Computed values

At the HISS level, SnB2TiO6 in R-3 (-1.6% biaxial strain in the (11-20) plane) shows a computed band gap of 3.46 eV. According to r²SCAN, Ba2RuAlO6 (barium ruthenium aluminum oxide) in Fm-3m, No. 225 (+3% shear strain between [110] and [001]) (remark: not the ground state; without LO-TO splitting) has a highest zone-center phonon frequency of 724 cm⁻¹. At the r2SCAN+SOC level, Na4SiCN4 in C2/m, No. 12 (remark: doubtful: it includes the strain energy of another functional's geometry) shows a formation energy of -0.39 eV per atom. According to vdW-DF-C09, LiLaS2 (lithium lanthanum sulfide) in R3m, No. 160 (remark: without LO-TO splitting) has a highest zone-center phonon frequency of 302 cm⁻¹. At the GGA-PBEsol level, intermetallic RuPtGaAl in F-43m, No. 216 shows a density of states within about 0.2 eV of the Fermi level of 0.371 states/eV per atom, a mean Fermi velocity of 4.289 10⁵ m/s, a shear modulus (Hill average) of 70.57 GPa, a Young's modulus (Hill average) of 191.1 GPa, an elastic constant C11 of 272.5 GPa and an elastic constant C12 of 190.6 GPa. According to PBEsol on HSE06 bands + SOC, AgSiP in R3m, No. 160 (remark: doubtful) has an electron mobility at 300 K (mean over directions) of 2051 cm²/(V s), an electron mobility at 300 K (in the basal plane) of 1972 cm²/(V s) and an electron mobility at 300 K (along c) of 2209 cm²/(V s). At the GGA-PBEsol level, intermetallic Fe2Mn2Al in R-3m, No. 166 shows an elastic constant C13 of 109.9 GPa, an elastic constant C33 of 413.9 GPa, an elastic constant C44 of 90.99 GPa, a largest spin moment on one atom of 1.882 μB, a Poisson's ratio (Hill average) of 0.297 and a longitudinal speed of sound in a polycrystal of 6.874 km/s. At the GGA-PBEsol level, gurimite (Ba3V2O8) (+1.5% uniaxial strain along [1-100], other dimensions held) shows a computed band gap of 3.74 eV. In experiments on unstrained Ba3V2O8 (R-3m), the band gap is 3.8 eV (powder, diffuse reflectance).